GW (G₀W₀@PBE) gives SrMg2N2 (space group P-3m1, no. 164) (-2.4% biaxial strain in the (0001) plane) a calculated min. direct gap of 2.664 eV.
DFT-PBE predicts that Sc3Ti2N3O4 (space group I-4m2, no. 119) (at 8 GPa) has a calculated min. direct gap of 0.458 eV.
PBE0@PBE predicts that Na2SO (space group P31m) (+2% biaxial strain in the (0001) plane) has a calculated min. direct gap of 3.670 eV.
DFT-PBEsol predicts that Cd2SSe (space group P-4m2) (-2% uniaxial strain along [100]) has a calculated min. direct gap of 0.607 eV.
DFT (LDA) gives SnGe3SSe3 (space group Pm, no. 6) a calculated min. direct gap of 0.807 eV.
Measurements on LaAlO3 (perovskite, R-3c) find a band gap of 5.6 eV. DFT-PBEsol predicts that LaAlO3 (space group I4/mcm) has a calculated min. direct gap of 3.565 eV.
HSE06@PBE gives a 2D sheet of GeSb2Se2Te2 a calculated min. direct gap of 1.014 eV.
HSE06@PBE gives Rb3Au3Sb2 (space group R-3m) (-2.25% uniaxial strain along [0001], other dimensions held) a calculated min. direct gap of 1.616 eV.
GW (G₀W₀@PBE) gives GeSi3O8 (space group C2, no. 5) (+2.4% biaxial strain in the (001) plane) a calculated min. direct gap of 8.138 eV.
DFT-PBEsol gives ZnTlGaO4 (space group R3m) (at 3 GPa) a calculated min. direct gap of 0.445 eV.
DFT (LDA) predicts that In2Hf2O7 (space group C2/m, no. 12) (+2.25% shear strain between [010] and [100]) has a calculated min. direct gap of 2.413 eV.
SCAN predicts that In3AlB2N6 (space group Cm, no. 8) (at 2.5 GPa) has a calculated min. direct gap of 0.982 eV.
SCAN predicts that Mg6SiSnGe (space group Imm2, no. 44) (+2.4% biaxial strain in the (010) plane, other dimensions held) has a calculated min. direct gap of 0.375 eV.
PBE0@PBE predicts that smithsonite (ZnCO3) (space group R-3c, no. 167) (+1.6% biaxial strain in the (0001) plane, other dimensions held) has a calculated min. direct gap of 7.495 eV.
DFT-r2SCAN predicts that Pb4S3Se (space group Pmmm, no. 47) (-3.6% biaxial strain in the (001) plane, other dimensions held) (remark: doubtful: the gap is so narrow that the bands may be crossed or inverted) has a calculated min. direct gap of 0.266 eV.
WC gives TiHfO4 (space group Cmmm, no. 65) a calculated min. direct gap of 2.175 eV.
Measurements on BaTiO3 (Pm-3m) find a band gap of 3.41 eV (thermal gap from high-temperature equilibrium conductivity (above 600 C), conductivity minimum vs PO2). GW (G₀W₀@LDA) predicts that cubic perovskite BaTiO3 has a calculated min. direct gap of 3.262 eV.
When ZrTiO4 (alloy, Pbcn) is measured, the band gap is 3.65 eV (diffuse reflectance at room temperature). PBE0 predicts that ZrTiO4 (space group Cmmm, no. 65) has a calculated min. direct gap of 4.686 eV.
HSE06@PBE predicts that In2GaBAs4 (space group I-4, no. 82) (+2% biaxial strain in the (100) plane, other dimensions held) has a calculated min. direct gap of 0.772 eV.
HSE06@PBE gives a sheet of In3Ga3S2Se4 a calculated min. direct gap of 2.696 eV.
DFT-PBE gives rosiaite-type PbSb2O6 (at 4.5 GPa) a calculated min. direct gap of 2.304 eV.
HSE06@PBE predicts that AlGa2As3 (space group I-4m2) (on the lattice of AlGa2P3) has a calculated min. direct gap of 2.132 eV.
GFN1-xTB (tight binding) predicts that MoSSe (space group P-6m2, no. 187) (+0.5% uniaxial strain along [0001]) (remark: doubtful: it relaxed to a cell whose proportions differ from the given one's by over 8%) has a calculated min. direct gap of 0.563 eV.
HSE06@PBE predicts that Pb3HfSn2O9 (space group P4/mmm, no. 123) has a calculated min. direct gap of 4.141 eV.